V4W (R-3m), at 1.5 GPa by DFT (PBEsol) => volume per atom 13 Å³/atom
BaNbP₂ (No. 166) by SCAN+rVV10 => volume per atom 22 Å³/atom
LuPdAl (No. 62), uniaxial strain ε = -3% along [001] by HISS => volume per atom 19 Å³/atom
3R-Lu₂CCl₂ by rev-vdW-DF2 => volume per atom 20 Å³/atom
Te3Bi4 (R-3m) by r²SCAN+D3(BJ) => volume per atom 35 Å³/atom
Zn₄Si₃GeO₁₂ (No. 2), at a pressure of 2.5 GPa by PET-OMAD-S (machine-learned potential) => volume per atom 8 Å³/atom
Pt₁₀GaPb (No. 47) by hybrid DFT (HSE06) => volume per atom 16 Å³/atom
δ-Al₃Ni₂ by rMS-RPBEl => volume per atom 14 Å³/atom
ScWF₆ (No. 225) by mBEEF => volume per atom 17 Å³/atom
CaMg₅Se₆ (No. 12), (100) in-plane biaxial strain of +0.8% by hybrid DFT (HSE06) => volume per atom 22 Å³/atom
CoCu4Al2 (I4mm) by DFT (PBEsol) => volume per atom 12 Å³/atom
HgWO₄ (mercury tungstate) (No. 88) by DFT (r2SCAN) => volume per atom 13 Å³/atom [observed: HgWO4 (C2/c): volume 13.47 Å³/atom (295 K, diffraction)]
IrAg₇ (No. 225), at a pressure of 3 GPa by CHGNet 0.3.0 (machine-learned potential) => volume per atom 17 Å³/atom
PbPtO₄ (No. 10) by DFT (r2SCAN) => volume per atom 12 Å³/atom
ordered Ge₀.₇₅Si₀.₂₅ (No. 11), (001) in-plane biaxial strain of -2% by CHGNet 0.3.0 (machine-learned potential) => volume per atom 23 Å³/atom
Na₂HF (No. 123) by DFT (LDA) => volume per atom 12 Å³/atom
thortveitite-type magnesium pyroarsenate by DFT (r2SCAN) => volume per atom 12 Å³/atom [observed: volume 11.77 Å³/atom (diffraction)]
SrCrF₆ (No. 225) by DFT (r2SCAN) => volume per atom 19 Å³/atom [observed: SrCrF6 (R-3m): volume 12.52 Å³/atom (diffraction)]
Ta₄V₅ (No. 139) by DFT (r2SCAN) => volume per atom 15 Å³/atom
TaWMo₂Co₁₂ (No. 187), (0001) in-plane biaxial strain of -2% by EAM (force field) => volume per atom 12 Å³/atom
C₉H₇As₃ (No. 2) by rVV10 => volume per atom 14 Å³/atom
Rb₂Ag₂HfO₄ (No. 21) by MACE-MPA-0 (machine-learned potential) => volume per atom 23 Å³/atom
In₄BiAs₂Sb (No. 5) by DFT (PBEsol) => volume per atom 32 Å³/atom
TiAl3 (Fm-3m) by EAM (force field) => volume per atom 18 Å³/atom